First-principles data

- Sr3Au2Sn3Pb (space group No. 2), ordered P1 structure with 0% unlike-atom pairs: HSE06 density of states within about 0.4 eV of the Fermi energy 0.333 states/eV per atom
- Zr2Nb2Ge3 (space group No. 12), biaxially strained by +1.5% in the (001) plane: SevenNet-0 (machine-learned potential) atomic volume 18.7 A^3/atom
- γ-CuI (space group F-43m): LDA+U incompressibility 51 GPa [lab value: bulk modulus = 35.5 GPa]
- Ni3Sn4 (space group C2/m): N12 ΔH_f -0.40 eV per atom [lab value: formation enthalpy = -168 kJ/mol (solution calorimetry in liquid tin)]
- HfAg3 (space group P4/nmm): PET-MAD-S 1.6 (machine-learned potential) modulus of rigidity (Hill average) 30.74 GPa, aggregate Young's modulus Y (VRH) 82.78 GPa, C11 131.0 GPa, C12 54.12 GPa, C13 84.38 GPa, C33 100.1 GPa
- Ta4FeP (space group No. 124), biaxially strained by -1.2% in the (001) plane: SOGGA reflectivity at 589 nm 55.46 %, n at 589 nm 4.421, Im(ñ) at 589 nm 3.211, n at 193 nm 2.044, Im(ñ) at 193 nm 2.523
- cinnabar cadmium(II) telluride: WC optical absorption threshold at 10 per micron 2.068 eV, reflectivity at 589 nm 43.77 %, n at 589 nm 4.843, Im(ñ) at 589 nm 0.558, n at 193 nm 1.084, Im(ñ) at 193 nm 1.956 [lab value: CdTe (zincblende, F-43m): refractive index = 2.6 (infrared)]
- A15 V3Au, uniaxial strain ∥ [001]: +1%: AM05 density of states within about 0.2 eV of the Fermi energy 1.805 states/eV per atom
- CdIrNiGa (space group F-43m): vdW-DF-C09 ΔH_f -0.09 eV per atom
- Fe7Ni3 (space group No. 12): MACE-MPA-0 (machine-learned potential) softest optical mode frequency at q = 0 (negative if unstable) 93.92 cm⁻¹
- Cs3RbSe2 (space group No. 72): PBEsol electron band mass 0.32 m0
- NiGaO3 (space group P63/mmc), on the lattice of MnGaO3: SCAN+rVV10 density of states within about 0.2 eV of the Fermi energy 0.268 states/eV per atom, degree of spin polarisation around E_F 100 %, maximum site-projected spin moment 1.153 μB